Simulation summary

compound; space group; method; theoretical band gap [eV]; experiment
Ba3V2O8 (barium orthovanadate); R-3m, rhombohedral; r²SCANh; 5.15; optical gap 3.57 eV (powder, diffuse reflectance edge)